DFT results

trigonal HfSi₇C₈ in No. 156 by PBE → calculated bandgap 0.97 eV
cubic TiSr₂GeO₆ in No. 225 by MACE-MPA-0 (machine-learned potential) → lowest zone-centre optic mode frequency (negative when imaginary) 32.46 cm-1
rhombohedral Fe₂BiScO₆ in No. 146 by MACE-MPA-0 (machine-learned potential) → mean atomic volume 12.3 A^3/atom
hexagonal AuPt in No. 187 by PBE → average DOS within approximately ±0.2 eV of the Fermi level 0.514 states/eV per atom, average Fermi velocity 7.187 10⁵ m/s, Hill shear modulus 44.25 GPa, Hill Young's modulus EH 122.4 GPa, E − E(CuPt-type) 17.54 meV atom⁻¹
BiTeI, sheet, +1.5% biaxial strain in its plane by HSE06@PBE (remark: doubtful) → conduction band minimum below the vacuum level 4.15 eV
monoclinic Al₄PAsSb₂ in No. 6, on the lattice of Ga4PAsSb2 by PBE → calculated min. direct gap 0.797 eV
tetragonal AlPbLi₂ in No. 123 by PBE (remark: without LO-TO splitting) → top zone-centre optical mode 338 cm-1
rhombohedral GeSi₉ in No. 160, +1% uniaxial strain along [1-100] by SevenNet-0 (machine-learned potential) → strain energy per atom 0.772 meV atom⁻¹, uniaxial stress (tension positive) 1.190 GPa
tetragonal Ti₄ZrN₅ in No. 87, +2% biaxial strain in the (001) plane by rSCAN → average DOS within approximately ±0.2 eV of the Fermi level 0.451 states/eV per atom
monoclinic Ag₂CuTeS₃I in No. 8 by PBEsol0 → calculated bandgap 2.04 eV
K2AgF4 in I4/mmm, +0.75% biaxial strain in the (110) plane by PET-MAD-S 1.6 (machine-learned potential) → mean atomic volume 17.6 A^3/atom; vs experiment: unstrained K2AgF4 (Cmce): volume = 17.95 Å³/atom (200 K, diffraction)
Zn8S7Se in P3m1, -1.5% biaxial strain in the (0001) plane by PBEsol → calculated min. direct gap 1.625 eV
tetragonal SnGeS₂ in No. 123 by PBEsol (remark: without LO-TO splitting) → top zone-centre optical mode 171 cm-1
TmSb in Fm-3m by PBE → net spin moment 0.76 μB per atom
rhombohedral BiSb₃Te₆ in No. 160 by PBE+D3(BJ) → density ρ 6.956 g cm⁻³, average nearest-neighbor distance ⟨dNN⟩ 3.049 Å, lattice constant a 4.302 Å, length of lattice vector c 59.87 Å, avg. 1NN shell distance (Te site) 3.098 Å
mitrofanovite Pt3Te4 in R-3m by r2SCAN+rVV10 → calculated bandgap 0.00 eV; vs experiment: band gap = 0 eV (trigonal layered mitrofanovite, metallic, no gap)
tetragonal Al₃PAs₂ in No. 119, +1.2% uniaxial strain along [001] by PBE → mean transverse strain ε_trans -0.379 %
orthorhombic ScGe₂NbO₆ in No. 38 by r2SCAN → directional harmonic mean hole mass ⟨1/mh*⟩⁻¹ 0.893 m_e
cubic GaCr₃N in No. 221, on the lattice of Co3GaN by PBEsol (remark: without LO-TO splitting) → top zone-centre optical mode 777 cm-1
MoPt2-type Ni₂V, at 4.5 GPa by PBE → lattice constant a 2.515 Å, lattice parameter b 3.543 Å, length of lattice vector c 7.559 Å, density ρ 8.297 g cm⁻³, average nearest-neighbor distance ⟨dNN⟩ 2.505 Å, minimum distance from Ni to its nearest neighbors 2.503 Å; vs experiment: Ni2V (Immm): a = 2.559, b = 3.549, c = 7.641 Å (diffraction, on the paper's own axes)
cubic Li₂O in No. 225, at 6 GPa by PBE → calculated bandgap 5.03 eV; vs experiment: Li2O (Fm-3m) at ambient pressure: band gap = 8.0 eV
monoclinic Ge₃SiO₈ in No. 10, +1.6% uniaxial strain along [001], other dimensions held by GLLB-SC → calculated bandgap 3.62 eV
A15 PtMo₃ by PBE → average DOS within approximately ±0.2 eV of the Fermi level 1.008 states/eV per atom
rhombohedral PbLi₈O₆ in No. 148, +2.25% shear strain between [1-100] and [0001] by PBEsol → strain energy per atom 0.866 meV atom⁻¹, τ 1.335 GPa